DFT results

With mBJ, we obtain for CaAl2HfO6 in P4/mmm (at a pressure of 6 GPa) a CBM effective mass of 0.71 m_e.

Calculations on ordered Sn0.5Ge0.5 in P6_3/mmc with r²SCAN yield a V/N of 24.1 Å³ per atom.

With r²SCAN, we obtain for HfWO5 in I4mm a heat of formation of -2.79 eV atom⁻¹.

Calculations on TaNb2N3 in C2/m with r²SCAN yield a unit-cell parameter a of 12.32 angstrom, a cell length b of 2.966 angstrom, a lattice constant c of 7.596 angstrom, a mass density of 10.62 g/cc, an average nearest-neighbor distance of 2.202 angstrom and a conventional unit cell angle β of 112.9 deg.

With PBE, we obtain for a nanosheet of ordered CdTe0.5Se0.5 a DOS within ~0.2 eV of EF of 0.230 states/eV per atom.

With MACE-MPA-0 (machine-learned potential), we obtain for NiAu2Sn in F-43m a lowest optical-branch frequency at the BZ center (negative for an imaginary mode) of 79.93 cm⁻¹.

With PBEsol, we obtain for CTiO4 in F-43m a bulk modulus B0 of 139 GPa.

Calculations on TaBaSe2 in P-6m2 with PBEsol yield a DOS within ~0.2 eV of EF of 0.495 states/eV per atom, a ⟨vF⟩ of 4.751 10⁵ m/s, an orientationally averaged unscreened plasma frequency of 4.051 eV, a bare in-plane plasma frequency ωp,ab of 4.853 eV, a directionally averaged resistivity–mean free path product of 19.78 10⁻¹⁶ Ω m² and a resistivity–mean free path product in the basal plane of 14.43 10⁻¹⁶ Ω m².

With PBE+D3(BJ), we obtain for TiSnS3Se in P3m1 (-1.5% isotropic strain within the (0001) plane) a unit-cell parameter a of 3.501 angstrom, a lattice constant c of 11.65 angstrom, a mass density of 4.591 g/cc, an average nearest-neighbor distance of 2.503 angstrom, a minimum distance from Se to its nearest neighbors of 2.578 angstrom and a largest Se–ligand distance in the first coordination shell of 2.578 angstrom.

Calculations on ScSbSe2Te in R3m with LDA yield a CBM effective mass of 1.06 m_e.

With GW (G0W0 from PBE), we obtain for Cu2GaAlO4 in P-3m1 a computed band gap of 2.37 eV. Experiment gives CuAl0.5Ga0.5O2 (alloy, R-3m) a band gap of 2.84 eV (optical absorption).

With HSE06, we obtain for a nanosheet of GeSnS2Se2 a computed band gap of 0.99 eV.

With PBEsol, we obtain for Ca2SnSb in Amm2 (+2.4% isotropic strain within the (010) plane) a V/N of 29.9 Å³ per atom.

With vdW-DF-C09, we obtain for Zr5AlSiC3 in R3m a heat of formation of -0.89 eV atom⁻¹.

With PBE, we obtain for cubic La2O3 in Ia-3 a computed smallest direct gap of 3.734 eV. In the lab, La2O3 (C-form, Ia-3) shows an optical gap of 5.6 eV (film, onset of strong absorption, UV absorption edge).

Calculations on Mg4TeSe3 in P-43m with PBEsol yield a static dielectric constant of 7.5.

With vdW-DF-cx, we obtain for L12 YAl3 a V/N of 19.1 Å³ per atom.

With PBE+SOC, we obtain for Cu6InBi in Pmm2 (+1.2% biaxial strain in the (001) plane) a computed band gap of 0.00 eV.

Calculations on D022-TiGa3 with LDA yield a V/N of 14.7 Å³ per atom. In the lab, it shows a volume of 15.67 Å³/atom (diffraction).

Calculations on a sheet of AsSbSeTe2 (+3% biaxial strain in its plane) with HSE06 yield a computed band gap of 0.75 eV.

With PBE, we obtain for ordered Zr0.5Hf0.5Cu in Pmma (at a pressure of 8 GPa) a unit-cell parameter a of 4.065 angstrom, a cell length b of 3.139 angstrom, a lattice constant c of 10.28 angstrom, a mass density of 10.04 g/cc, an average nearest-neighbor distance of 2.603 angstrom and a minimum distance from Hf to its nearest neighbors of 2.704 angstrom.

With AM05, we obtain for ordered Ta0.5Nb0.5C in P-6 a DOS within ~0.4 eV of EF of 0.582 states/eV per atom.

Calculations on NaVO2 in C2/m (+1% biaxial strain in the (001) plane) with PBEsol yield a unit-cell parameter a of 5.125 angstrom, a cell length b of 2.935 angstrom, a lattice constant c of 5.674 angstrom, a mass density of 4.332 g/cc, an average nearest-neighbor distance of 2.095 angstrom and a minimum distance from O to its nearest neighbors of 2.016 angstrom. When NaVO2 (C2/m) is measured, a = 5.176, b = 3.008, c = 5.634 Å (powder, 91.5 K, diffraction, on the paper's own axes).

Calculations on a nanosheet of TaWSe4 (uniaxially strained by +1.2% along a shortest lattice vector) with r²SCAN yield a workfunction of 5.45 eV.

Calculations on MnFeCo2Ni4 in Pmm2 with PET-OMat-S (machine-learned potential) yield a heat of formation of -0.07 eV atom⁻¹.

With MACE-MPA-0 (machine-learned potential), we obtain for Li2SO4 in Cmcm a heat of formation of -2.01 eV atom⁻¹. As measured, Li2SO4 (β, P21/c) has a formation enthalpy of -343.33 kcal/mol.

With PW91, we obtain for MgNb2 in P63/mmc a DOS within ~0.2 eV of EF of 0.754 states/eV per atom.

Calculations on MoGaAs in I4mm (+0.8% isotropic strain within the (110) plane) with PBEsol yield a DOS within ~0.2 eV of EF of 0.235 states/eV per atom, a ⟨vF⟩ of 3.605 10⁵ m/s, a total energy per atom referenced to zero strain of 2.284 meV per atom and an average in-plane stress (tensile positive) of 2.970 GPa.

Calculations on Co4MgGe in P-6m2 with SevenNet-l3i5 (machine-learned potential) (remark: without LO-TO splitting) yield a highest phonon wavenumber at q = 0 (without LO–TO splitting) of 367 cm⁻¹.

With PBE, we obtain for W2Mo2SeTe7 in P3m1 (remark: doubtful: it includes the strain energy of another functional's geometry) a heat of formation of -0.22 eV atom⁻¹.

With PBE+U, we obtain for Rb5Fe2CrO6 in I-42d a total magnetic moment per atom of 0.36 μ_B/atom.

With PBE, we obtain for a sheet of In3GaS4 (+1% biaxial strain in its plane) (remark: doubtful) an ionisation energy of 6.35 eV.